Within HSE06+D3(BJ), the (111) facet of vacancy-ordered double perovskite cesium hexaiodostannate(IV) (20.0 Å thick film) is found to have an ionization potential of 6.3 eV. When Cs2SnI6 (Fm-3m) is measured, the ionisation energy is 5.94 eV (powder, 300 K, UPS).

Within DFT-PBEsol, the (100) facet of silver tetrathiophosphate (space group Pmn2₁) (11.3 Å thick film) is found to have an ionization potential of 5.6 eV.

The (112̄0) facet of Y₂ScInN₄ (space group R3̄m) (8.5 Å thick film) was studied in DFT-PBE, where its ionization potential equals 3.4 eV.

Within DFT (LDA), the (110) surface of rock-salt RbBr (space group Fm-3m) (12.1 Å film) is found to have an ionization potential of 5.3 eV.

Within RPBE, the (010) facet of In₂AlPAs₂ (space group Cm) (4.1 Å thick film) is found to have an ionization potential of 5.2 eV.

The (010) facet of SnGeO₄ (space group Cmmm) (10.0 Å thick film) was studied in DFT-HSE06, where its ionization potential equals 8.3 eV.

The (112̄0) facet of caesium dichloroiodide (space group R3̄m) (15.0 Å thick film) was studied in DFT-PBEsol, where its ionization potential equals 5.7 eV.

Within DFT (LDA), the (112̄0) facet of Cd₂SeTe (space group P3m1) (11.1 Å thick film) is found to have an ionization potential of 5.6 eV.